Calculated properties

Compound & Symmetry & Case & observed & Theory & Remark & Result \\
\hline
rock-salt SrSe & Fm-3m & +6.75% shear strain between [001] and [110] & unstrained SrSe (NaCl type, Fm-3m): optical gap = 3.73 eV (300 K, absorption edge) & GW (G0W0@PBEsol) & - & calculated E$_g$ 3.2 eV \\
CaIrSi$_3$ & I4mm & - & - & DFT (PBEsol) & - & V/N 17 Å³/atom \\
Al$_2$PSb & P-4m2 & uniaxial strain ε = +0.75% along [001] & - & LAK & - & direction-averaged hole mass m$_h$ (harmonic mean) 0.265 m₀; total energy per atom referenced to zero strain 0.365 meV atom⁻¹; uniaxial stress (tension positive) 0.619 GPa \\
cubic ZnTe & - & +0.8% isotropic strain within the (001) plane & unstrained ZnTe (F-43m): volume = 28.22 Å³/atom (diffraction) & SevenNet-l3i5 (machine-learned potential) & - & V/N 30 Å³/atom \\
C15 ZrZn$_2$ & Fd-3m & uniaxial strain ε = -1% along [001] & - & DFT-LDA & - & average DOS within approximately ±0.2 eV of the Fermi level 1.197 states/eV per atom; total energy per atom referenced to zero strain 0.732 meV atom⁻¹; uniaxial stress (tension positive) -1.644 GPa \\
K$_2$SnF$_6$ & Fm-3m & - & - & DFT (PBEsol) & - & Hill-averaged shear modulus G$_H$ 6.81 GPa; E$_{Hill}$ 18.04 GPa; elastic stiffness c11 26.50 GPa; elastic stiffness c12 12.37 GPa; elastic stiffness c44 6.65 GPa \\
B2 MgAg & - & - & a = 3.28 Å (diffraction), density = 6.033 g/cm³ (beta', single crystal, 300 K) & DFT (PBEsol) & - & lattice parameter a 3.283 Å; density 6.202 g cm⁻³; nearest-neighbor distance averaged over all atoms 2.843 Å \\
rhombohedral KNbO$_3$ & R3m & -0.75% isotropic strain within the (0001) plane & - & DFT (PBE) & - & effective mass of electrons 0.70 m₀ \\
rock-salt CaS & Fm-3m & -2% uniaxial strain along [001] & - & PBEsol+D3 & - & direction-averaged hole mass m$_h$ (harmonic mean) 0.452 m₀ \\
Cu$_3$AlIn$_2$O$_6$ & C2/m & - & - & DFT (PBEsol) & doubtful & static dielectric constant 9 \\
Ag$_3$Al & Fm-3m & - & - & DFT (PBE) & - & average DOS within approximately ±0.2 eV of the Fermi level 0.276 states/eV per atom; Fermi-surface average of v$_F$ 13.03 10⁵ m/s \\
AlB$_2$N$_2$P & P3m1 & +1.5% isotropic strain within the (0001) plane & - & DFT (PBEsol) & - & V/N 10 Å³/atom \\